{"compound": "SnCs2BrI5", "space_group": "I4mm", "system": "substitutional Sb impurity at the Sn site, on 1 of 4 sublattice sites", "method": "PBE0", "theoretical widest gap near the Fermi level [eV]": 1.544, "theoretical gap between filled and empty levels [eV]": 0.385, "largest spin moment on one atom [μB]": 0.094, "experiment": "SnCs2BrI5 (alloy, Fm-3m): optical gap = 1.38 eV (film, UV-vis-NIR absorption edge)"}
{"compound": "inverse spinel MgGa2O4", "space_group": "Imma", "method": "DFT (PBEsol)", "lattice constant a [Å]": 5.825, "lattice constant b [Å]": 5.917, "lattice constant c [Å]": 8.258}
{"compound": "ReZrSi", "space_group": "P31m", "method": "DFT (r2SCAN)", "density of states within about 0.4 eV of the Fermi level [states/eV per atom]": 0.250}
{"compound": "SnO2", "system": "(001) film, about 8 Å thick, with Se for the outermost O", "method": "DFT (PBEsol)", "ionization potential [eV]": 5.94}
{"compound": "MnCoP2", "space_group": "Pmn21", "system": "(0 1 0) surface plane, t_film = 15.3 Å", "method": "DFT (PBEsol)", "remark": "doubtful", "mean distance to the nearest neighbour [Å]": 2.211, "distance between the film's outermost nuclei [Å]": 14.48, "shortest distance between two atoms [Å]": 2.188}
{"compound": "Al4GaSb5", "space_group": "Imm2", "method": "HSE06+D3(BJ)", "theoretical band gap [eV]": 1.64, "experiment": "Al0.8Ga0.2Sb (alloy, F-43m): band gap = 1.49 eV (300 K, cast ingot, p-type 8.6e17 to 2.8e18 cm-3, optical)"}
{"compound": "NbTaK2O6", "space_group": "Fm-3m", "system": "substitutional Ca impurity at the K site, on 1 of 8 sublattice sites", "method": "DFT (r2SCAN)", "remark": "doubtful: the cell's symmetry or starting geometry may have kept it from a lower structure", "mean distance from the doped site to its 12 nearest neighbours [Å]": 2.758}
{"compound": "MoVN2", "space_group": "P63/mmc", "system": "(11-20) surface plane, t_film = 4.2 Å", "method": "DFT (r2SCAN)", "theoretical band gap [eV]": 0.00}
{"compound": "AgNiCuAl", "space_group": "P4mm", "method": "PET-OMat-S (machine-learned potential)", "energy of formation [eV per atom]": -0.19}
{"compound": "CdPO3", "system": "isolated sheet", "method": "DFT (PBEsol)", "lattice constant a [Å]": 5.293, "mean distance to the nearest neighbour [Å]": 1.722, "height between the outermost atoms [Å]": 2.803, "mean distance from P to its 3 nearest neighbours [Å]": 1.563}
{"compound": "LaTaO4", "space_group": "Cmc21", "system": "neutral H interstitial, 24-atom cell, from the pure elements", "method": "MACE-MPA-0 (machine-learned potential)", "defect formation energy [eV]": 0.73}
{"compound": "Cd5SSe4", "space_group": "R3m", "system": "(11-20) surface plane, t_film = 6.5 Å", "method": "DFT (PBE)", "surface energy [J/m²]": 0.30}
{"compound": "Al3CuAg", "space_group": "P3m1", "method": "DFT (r2SCAN)", "density of states within about 0.2 eV of the Fermi level [states/eV per atom]": 0.248}
{"compound": "W3Nb2TaC5", "space_group": "Cm", "method": "DFT (PBE)", "density of states within about 0.4 eV of the Fermi level [states/eV per atom]": 0.392}
{"compound": "Si7C", "space_group": "Amm2", "method": "DFT (PBE)", "lattice constant a [Å]": 3.663, "lattice constant b [Å]": 7.397, "lattice constant c [Å]": 10.43}
{"compound": "NiPt2CoFe4", "space_group": "Cm", "system": "substitutional Ag impurity at the Pt site (next to 8 Fe, 2 Ni and 2 Pt), dopant: Ag, 12.5%", "method": "DFT (PBEsol)", "lattice constant a [Å]": 8.117, "lattice constant b [Å]": 3.691, "lattice constant c [Å]": 7.279, "mean distance from the doped site to its 12 nearest neighbours [Å]": 2.639, "change in volume per atom [%]": 0.188}
{"compound": "InAlGa6N8", "space_group": "Cm", "method": "DFT (PBEsol)", "theoretical band gap [eV]": 1.46}
{"compound": "Ca3AsCl3", "space_group": "Pm-3m", "system": "substitutional Se impurity at the Cl site, on 1 of 12 sublattice sites", "method": "DFT (r2SCAN)", "lattice constant a [Å]": 5.764, "mean distance from the doped site to its 4 nearest neighbours [Å]": 2.837, "change in volume per atom [%]": 0.642}
{"compound": "B2 ZnCu", "system": "substitutional Li impurity at the Zn site, on 1 of 16 sublattice sites", "method": "PET-OMAD-S (machine-learned potential)", "substitution energy [eV]": -0.01}
{"compound": "MgZnO2", "space_group": "R-3m", "system": "Cu substituting for Mg, under -1.6% of biaxial strain in the (0001) plane ({111} on the underlying cubic axes), 1 in 7", "method": "r²SCANh", "theoretical widest gap near the Fermi level [eV]": 1.774, "theoretical gap between filled and empty levels [eV]": 0.000, "net spin moment of the cell [μB]": 1, "largest spin moment on one atom [μB]": 0.613, "experiment": "MgZnO2 (alloy, P63mc): band gap = 4.5 eV (film)"}
{"compound": "HfTiO4", "space_group": "C2/m", "system": "(001) surface, 14.5 Å film", "method": "DFT (PBE)", "remark": "doubtful: it includes the strain energy of another functional's geometry", "surface energy [J/m²]": 0.81}
{"compound": "InScO3", "space_group": "R32", "system": "neutral Cu at an interstitial site, 40-atom cell, μi = μi(pure element)", "method": "DFT (PBEsol)", "defect formation energy [eV]": 3.88}
{"compound": "Ti5C2N3", "space_group": "Immm", "system": "(0 1 0) surface plane, t_film = 8.5 Å", "method": "DFT (PBE)", "surface energy [J/m²]": 1.31}
{"compound": "MoVO5", "space_group": "P4/n", "method": "r²SCAN+rVV10", "remark": "doubtful: it includes the strain energy of another functional's geometry", "energy of formation [eV per atom]": -2.34}